ordered Cd0.4Hg0.6Te [R3m, rhombohedral], (0001)-plane biaxial strain: -3%, cell clamped out of plane
functional: DFT-HSE06
calculated bandgap energy: 0.53 eV

PbO2 (lead(IV) oxide) [Pnnm, orthorhombic], pressure: 4.5 GPa
functional: DFT-HSE06
remark: doubtful
calculated bandgap energy: 0.31 eV
measured: PbO2 (β, P42/mnm) at ambient pressure: optical gap = 1.7 eV

Au10MoCr [C2/m, monoclinic]
functional: PBEsol+DMFT
calculated bandgap energy: 0.00 eV

LiZnAs [F-43m], on the lattice of LiZnP
functional: PBEsol0
calculated bandgap energy: 2.06 eV
measured: unstrained LiZnAs (F-43m): band gap = 1.51 eV (300 K, optical absorption edge)

TiOs2Ge [Fm-3m]
functional: HISS
remark: doubtful
calculated bandgap energy: 0.98 eV

GaRh [Pm-3m, cubic], same cell size and shape as CoGa
functional: TM
calculated bandgap energy: 0.00 eV

Cu2ZnSiO4 [I-4]
functional: DFT-r2SCAN
calculated bandgap energy: 0.00 eV

Cd5PbTe3S3 [P1, triclinic]
functional: PBEsol+D3(BJ)
calculated bandgap energy: 1.23 eV

GeSe (germanium monoselenide) [I4/m, tetragonal]
functional: DSH+SOC
calculated bandgap energy: 1.60 eV
measured: GeSe (Pnma): band gap = 1.0 eV (single crystal, optical absorption)

PdCa2 [I4/mcm, tetragonal]
functional: DFT-PBEsol
calculated bandgap energy: 0.00 eV

TiPtGe [Pnma], on the lattice of TiNiGe
functional: DFT-PBEsol
calculated bandgap energy: 0.00 eV

ZnSc2SiO6 [R3, rhombohedral]
functional: DD-r2SCANH
calculated bandgap energy: 6.90 eV